First-principles data

Q: What does DFT (LDA) give for rock-salt GaN (space group Fm-3m)?
A: The Poisson's ratio (Hill average) is 0.226, the longitudinal speed of sound in a polycrystal is 7.846 km/s, the transverse speed of sound in a polycrystal is 4.666 km/s and the elastic Debye temperature is 731.8 K.
Measurements on GaN (P63mc) find a Poisson's ratio of 0.18 (single crystal, 298 K) and a transverse speed of sound of 4.44 km/s (from the single-crystal elastic constants). Measurements on GaN (wurtzite, P63mc) find a longitudinal speed of sound of 8 km/s and a Debye temperature of 600 K.

Q: What does hybrid DFT (HSE06) give for cubic strontium titanium trioxide (space group Pm$\bar{3}$m) (in the SrHfO$_{3}$ lattice)?
A: The calculated smallest direct gap is 3.260 eV.
Measurements on unstrained SrTiO3 (Pm-3m) find a smallest direct gap of 3.74 eV (photoelectrolysis quantum efficiency).

Task: estimate the DFT (LDA) result for trigonal Ca$_{2}$AsCl (space group P3m1) (remark: doubtful).
Answer: hole mass (harmonic mean over directions) 1.000 m_e

Task: estimate the PET-OMat-S+D3(BJ) (machine-learned potential) result for trigonal WSSe (space group P$\bar{3}$m1) (P$\bar{3}$m1-ordered, unlike-pair fraction 14%).
Answer: formation energy -0.7 eV per atom